Q: What does HISS give for cubic NbRhSb [No. 216]?
A: The density of states within about 0.4 eV of the Fermi level is 0.579 states/eV per atom, the spin polarisation near the Fermi level is 86.75 % and the largest spin moment on one atom is 0.835 μB.

Task: estimate the HSEsol result for orthorhombic O2Sr [No. 63] (+0.75% uniaxial strain along [001]).
Answer: computed smallest direct gap 4.738 eV

Task: estimate the HSE06 result for tetragonal BePbSb2 [No. 122] (+1% biaxial strain in the (100) plane).
Answer: volume 29 Å³/atom

Q: What does PET-OMat-S (machine-learned potential) give for rhombohedral AsF6K [No. 148] (-3% uniaxial strain along [0001])?
A: The volume is 15 Å³/atom.
Experiment gives unstrained AsF6K (R-3) a volume of 14.17 Å³/atom (291 K, diffraction).